At the MACE-MPA-0 (machine-learned potential) level, ordered Ga<sub>0.75</sub>Al<sub>0.25</sub>P<sub>0.75</sub>Sb<sub>0.25</sub> (P3m1) (lattice parameters set to Ga<sub>3</sub>AlAs<sub>3</sub>Sb values) shows an elastic constant C<sub>44</sub> of 30.95 GPa, a ν<sub>H</sub> of 0.210, an isotropic aggregate V<sub>P</sub> of 4.807 km s⁻¹, an isotropic aggregate V<sub>S</sub> of 2.911 km s⁻¹ and a Debye temperature from elastic wave velocities of 326.4 K.
According to PET-MAD-S 1.6 (machine-learned potential), AsCd (F-43m) has a ΔH<sub>f</sub> of 0.15 eV/atom.
At the GW (G0W0@PBE) level, perovskite KZnF3 (Pm-3m) (-1% uniaxial strain along [001]) shows a calculated band gap of 7.26 eV.
According to PBEsol, InLi<sub>4</sub>O<sub>6</sub>V (Cm) ((001) in-plane biaxial strain of -0.5%) has a mean atomic volume of 11.5 Å³/atom.
At the MS2 level, Al<sub>3</sub>N<sub>4</sub>Y (Pmmm) shows a calculated band gap of 1.95 eV.
At the r2SCAN level, GaIn<sub>2</sub>PSb<sub>2</sub> (I-4m2) (uniaxial [001] strain of -1%) shows an average transverse strain of 0.333 %.
According to PBE+U, Ba<sub>3</sub>MnO<sub>9</sub>Sb<sub>2</sub> (C2/c) has a mean atomic volume of 15.2 Å³/atom.
According to PET-MAD-S 1.6 (machine-learned potential), ordered Sc<sub>0.5</sub>In<sub>0.25</sub>Al<sub>0.25</sub>N (R3m) ((0001) in-plane biaxial strain of +1.5%, no out-of-plane cell relaxation) has an energy difference ΔE with respect to the unstrained lattice of 8.052 meV/atom and a mean in-plane stress σ<sub>∥</sub> (positive = tensile) of 7.700 GPa.
At the PBEsol level, InGaN2 (P-4m2) shows a calculated band gap of 0.34 eV. When In0.5Ga0.5N (alloy, wurtzite, P63mc) is measured, the band gap is 1.75 eV (film, 295 K, optical absorption).
According to LDA+U, CuInO<sub>6</sub>Si<sub>2</sub> (C2/c) has a calculated E<sub>g</sub>^dir of 1.750 eV.
At the RPBE level, zincblende cadmium sulfide shows a mean atomic volume of 27.1 Å³/atom. As measured, CdS (F-43m) has a volume of 24.81 Å³/atom (diffraction).
At the RPBE+D3 level, Ca<sub>3</sub>PbS (Pm-3m) (under 1 GPa) (remark: doubtful: differences from other cells or methods may come from unequal k-meshes, smearings or other settings) shows a Voigt–Reuss–Hill shear modulus of 27.65 GPa, a Young's modulus (Voigt–Reuss–Hill average) of 66.96 GPa, an elastic constant C<sub>11</sub> of 93.12 GPa, an elastic constant C<sub>12</sub> of 11.39 GPa, an elastic constant C<sub>44</sub> of 21.18 GPa and a ν<sub>H</sub> of 0.211.